formula	symmetry	system	functional	remark	result	experiment
ThAsS	P4/nmm, No. 129	-	HSE06	-	calculated band-gap energy 0.00 eV	-
Sc$_{5}$CoNi$_{4}$ (110)	P4/mmm, No. 123	6.6 Å thick film	HISS	doubtful	WF 3.82 eV	-
ordered Ta$_{0.25}$Nb$_{0.75}$Co$_{2}$	Imm2, No. 44	-	PBEsol	-	average distance between Nb and its 16 nearest neighbours 2.786 Å	-
Ag$_{5}$Au$_{3}$	Pmm2, No. 25	-	MACE-MPA-0 (machine-learned potential)	-	Debye temperature (elastic) 180.2 K	-
MgAl$_{2}$GeN$_{4}$ (100)	I$\bar{4}$2m, No. 121	6.8 Å thick film	LDA	doubtful: it includes the strain energy of another functional's geometry	γ$_{surf}$ 3.80 J/m^2	-
titanium triselenide (TiSe$_{3}$)	P2$_{1}$/m, No. 11	Te substituting for Se (TeSe) (site 3 of 3), 1 of 24 replaced	r2SCAN+D3(BJ)	-	energy of substitution 0.78 eV	-
CaYPd$_{5}$Ge$_{2}$	P4/mmm, No. 123	neutral H interstitial (H$_{\mathrm{i}}$), supercell size: 36 atoms	MVS	-	near-Fermi-level density of states (DOS, window half-width ≈ 0.4 eV) 0.429 states/eV per atom	-
ErAu$_{4}$	I4/m, No. 87	-	HSE06	-	near-Fermi-level density of states (DOS, window half-width ≈ 0.2 eV) 1.109 states/eV per atom; spin polarization near the Fermi level -76.33 %; maximum local spin moment 2.543 μ_B	-
Ti3AgTe6	R-3	(11-20) surface, 9.8 Å film	HSE12s	doubtful: it includes the strain energy of another functional's geometry	γ$_{surf}$ 0.34 J/m^2	-
CaY$_{2}$Se$_{4}$	P2/m, No. 10	Sb substituting for Se (SbSe) (4-fold site), 1 of 16 replaced	PBEsol	doubtful	net spin magnetisation per cell 0.164 μ_B; maximum local spin moment 0.059 μ_B	-
chalcopyrite copper indium diselenide	I$\bar{4}$2d, No. 122	Ag substituting for Cu (AgCu), 1 of 10 replaced	vdW-DF3-opt1	doubtful: it includes the strain energy of another functional's geometry	energy of substitution 0.22 eV	-
Ca$_{2}$Pd$_{3}$Ag	R$\bar{3}$m, No. 166	-	PBEsol	-	elastic stiffness coefficient c$_{33}$ 170.9 GPa; elastic stiffness coefficient c$_{44}$ 34.72 GPa; ν (Hill average) 0.318	-
Ti$_{6}$MnP$_{2}$ (10$\bar{1}$0)	P$\bar{6}$2m, No. 189	17.6 Å thick film	r2SCAN	doubtful	WF 3.57 eV	-
TlIn$_{4}$I$_{5}$	C2/m, No. 12	Cd substituting for In (CdIn) (site 2 of 2), 1 of 12 replaced	PBEsol	-	calculated largest gap near E$_{F}$ 0.602 eV; calculated energy separation between the highest filled and lowest empty states 0.037 eV	-
Lu2PdPtSi2	Pc	-	BEEF-vdW	doubtful: it includes the strain energy of another functional's geometry	alloy formation enthalpy from the I41md parent compounds LuPtSi and LuPdSi -0.555 meV/atom	-
K$_{2}$Sc$_{2}$As$_{2}$O	I4/mmm, No. 139	neutral vacant As site (VAs), vs. pure elements, 35 atoms/cell	LDA	doubtful: it includes the strain energy of another functional's geometry	ΔE$_{f}$ 2.66 eV	-
Mg$_{2}$Pt$_{3}$Pd$_{8}$ (010)	P$\bar{1}$, No. 2	5.9 Å thick film	HSE06	doubtful: it includes the strain energy of another functional's geometry	γ$_{surf}$ 1.58 J/m^2	-
ordered Hf$_{0.5}$Zr$_{1.5}$Ni$_{2}$Au	Amm2, No. 38	-	PET-OMat-S (machine-learned potential)	-	bulk modulus B 151 GPa	-
ScBi$_{2}$SbSe$_{6}$	Cm, No. 8	-	r2SCAN-L	-	electron effective mass m* 0.31 m0	-
Pb$_{3}$Se$_{2}$Te	P$\bar{3}$m1, No. 164	-	r2SCAN+rVV10	-	mean atomic volume 30.6 Å3/atom	-
Ag$_{3}$Sn$_{4}$ (001)	C2/m, No. 12	5.5 Å thick film	PBEsol	-	WF 4.30 eV	-
ordered Hf$_{0.5}$Ti$_{0.5}$CuGe$_{2}$	P4mm, No. 99	neutral vacant Ti site (VTi), supercell size: 32 atoms	HSE06	-	near-Fermi-level density of states (DOS, window half-width ≈ 0.4 eV) 0.328 states/eV per atom	-
M'-type lutetium tantalate	-	vanadium substituting for Ta, 1 of 4 replaced	HSEsol	-	calculated largest gap near E$_{F}$ 3.832 eV; calculated energy separation between the highest filled and lowest empty states 3.832 eV	-
barium trisulfide (BaS$_{3}$)	P2$_{1}$2$_{1}$2, No. 18	Ca substituting for Ba (CaBa) (10-fold site), 1 of 8 replaced	DD-RSH-CAM	-	calculated largest gap near E$_{F}$ 2.499 eV; calculated energy separation between the highest filled and lowest empty states 2.499 eV	BaS3 (P-421m): band gap 2.51 eV (nanostructure, diffuse reflectance)